Computed values

* Au1 Mg2 Pt9 in P4/mmm: PBEsol formation energy -0.37 eV/atom
* GdVO4 in I41/amd, +0.5% uniaxial strain along [110]: MACE-MPA-0 (machine-learned potential) cell volume per atom 14.3 Å3/atom [observed: unstrained GdVO4 (I41/amd): volume 13.63 Å³/atom (diffraction)]
* Cu1 Ni1 Y1 in Pmma, +1% (100) biaxial strain: HSE06 calculated energy band gap 0.00 eV
* ordered SnS0.5Se1.5 in P3m1: LDA formation energy -0.17 eV/atom
* LaLi2BiS4 in P2/m: MACE-MPA-0 (machine-learned potential) bulk modulus 43 GPa
* Cu1 Rh8 in I4/mmm: r2SCAN electronic density of states near the Fermi level (within about 0.2 eV) 1.586 states/eV per atom
* Al2 O6 Sn1 Sr1 in R32: PBEsol cell volume per atom 10.5 Å3/atom
* Ag2 Ba2 O2 S2 Zn1 in I4/mmm: SevenNet-0+D3(BJ) (machine-learned potential) elastic stiffness coefficient c44 30.64 GPa, ν_H 0.304, longitudinal wave velocity of the polycrystalline aggregate 4.068 km/s, polycrystalline shear wave velocity 2.159 km/s, Debye temperature Θ_D from the average sound velocity 271.1 K
* carbon ditelluride in P42/mnm: LDA+SOC directionally averaged hole effective mass (harmonic mean) 0.733 mₑ
* Rb2 Sn1 Te4 Zn1 in I-42m, -1.5% axial strain in the [001] direction: HSE06 calculated direct band gap 1.930 eV, directionally averaged hole effective mass (harmonic mean) 0.677 mₑ, strain energy 1.267 meV/atom, σ_uniaxial (tensile > 0) -0.714 GPa
* La3 O1 Zn1 in Pm-3m: MACE-MPA-0 (machine-learned potential) modulus of rigidity (Hill average) 28.17 GPa, E_VRH 73.63 GPa, elastic stiffness coefficient c11 108.8 GPa, elastic stiffness coefficient c12 40.94 GPa, elastic stiffness coefficient c44 24.87 GPa, ν_H 0.307
* Al2 Ga3 In1 N6 in R3: r2SCAN calculated direct band gap 2.452 eV
* Bi1 Ca1 Li1 in P63/mmc: PBEsol ρ_calc 5.619 g/cc, ⟨d_NN⟩ 2.956 Å, lattice parameter a 4.773 Å, lattice parameter c 7.668 Å, avg. NN distance at the Ca site (12 neighbors) 3.357 Å
* As2 Ba1 O6 in C2/c, +1.5% axial strain in the [001] direction: PBEsol electron band mass 0.48 mₑ
* Sr2Hf2ZrO8 in C2/m: r2SCAN calculated energy band gap 4.61 eV
* Ta5W3 in R32, +1% uniaxial strain along [0001]: CHGNet 0.3.0 (machine-learned potential) cell volume per atom 17.7 Å3/atom